{"formula": "C7 Hf3 Si4", "sg": "No. 160", "xc": "DFT-PBEsol", "remark": "doubtful", "mean electronic dielectric constant ε∞": 12.69, "long-wavelength refractive index n∞ averaged over polarisation directions": 3.562}
{"formula": "ordered Ga0.5Al0.5Sb", "sg": "No. 31", "xc": "DFT-HSE06", "calculated direct band gap [eV]": 1.076}
{"formula": "hexagonal Pd2Ge", "sg": "No. 189", "case": "shear strain of +5.4% between the [0001] and [11-20] directions", "xc": "SG4", "near-Fermi-level density of states (DOS, window half-width ≈ 0.2 eV) [states/eV per atom]": 0.242, "strain energy [meV/atom]": 12.42, "shear component of the stress tensor [GPa]": 4.966}
{"formula": "LaInSi2", "sg": "P-3m1", "xc": "r2SCAN+SOC", "near-Fermi-level density of states (DOS, window half-width ≈ 0.2 eV) [states/eV per atom]": 0.265}
{"formula": "rock-salt caesium fluoride", "sg": "No. 225", "case": "+1.6% uniaxial deformation along [001]", "xc": "PET-OMAD-S (machine-learned potential)", "cell volume per atom [Å^3/atom]": 27, "expt.": "unstrained CsF (Fm-3m): volume = 27.11 Å³/atom (diffraction)"}
{"formula": "Heusler Co2MnGa", "sg": "Fm-3m", "case": "-2% biaxial strain in the (111) plane", "xc": "DFT-HSE06", "calculated bandgap energy [eV]": 0.0, "expt.": "unstrained Co2MnGa (L2_1 full Heusler, Fm-3m): band gap = 0 eV (metallic, no gap)"}
{"formula": "ordered Ge2.5Si1.5C3", "sg": "No. 8", "xc": "PET-MAD-S 1.6 (machine-learned potential)", "enthalpy of formation [eV/atom]": 0.5}
{"formula": "zinc-blende indium monophosphide", "sg": "No. 216", "case": "+2% equibiaxial strain in (110)", "xc": "LDA+SOC", "lowest optical phonon frequency at Γ (imaginary shown as negative) [1/cm]": 288.8}
{"formula": "ordered KI1.5Br0.5", "sg": "No. 12", "xc": "DFT-PBEsol", "enthalpy of formation [eV/atom]": -1.1}
{"formula": "TiPt4Al", "sg": "Cmmm", "case": "on the lattice of TiCu4Al", "xc": "MACE-MPA-0 (machine-learned potential)", "lowest optical phonon frequency at Γ (imaginary shown as negative) [1/cm]": -87.67}
{"formula": "chalcopyrite CdSiAs2", "sg": "I-42d", "xc": "DFT-PBEsol", "cell volume per atom [Å^3/atom]": 24}
{"formula": "HfTaNbAu", "sg": "F-43m", "xc": "OFR2", "enthalpy of formation [eV/atom]": -0.1}